[Tersoff (force field)] monoclinic GeSi11 in C2, monoclinic: K_0 = 96 GPa
[PET-OMat-S (machine-learned potential)] tetragonal Ti5C2N3 in I4/mmm, tetragonal: K_0 = 251 GPa
[rigid-ion Morse (force field)] titanium dioxide-II in Pbcn, orthorhombic: K_0 = 221 GPa [experiment: bulk modulus 206 GPa (quasi-hydrostatic compression in a laser-heated diamond anvil cell)]
[PET-OMat-S (machine-learned potential)] Hf3Zr2C4N in Cm: K_0 = 233 GPa
[PBE] Na2NiO2 in I4/mmm: K_0 = 31 GPa
[PBEsol] ScAl3O6 in R3: K_0 = 219 GPa
[MACE-MPA-0 (machine-learned potential)] tetragonal PdCoSi4 in I41/amd, tetragonal: K_0 = 156 GPa
[EAM (force field)] rhombohedral PdFe4 in R-3m, rhombohedral: K_0 = 183 GPa
[PBEsol] orthorhombic Ga2AsCl in Pmn21, orthorhombic: K_0 = 27 GPa
[PET-OMat-S (machine-learned potential)] trigonal B2NP in P3m1, trigonal: K_0 = 209 GPa
[r²SCAN] trigonal Mg2CaSb2 in P-3m1, trigonal: K_0 = 44 GPa
[MACE-MPA-0 (machine-learned potential)] monoclinic CdMn4O8 in C2/m, monoclinic: K_0 = 94 GPa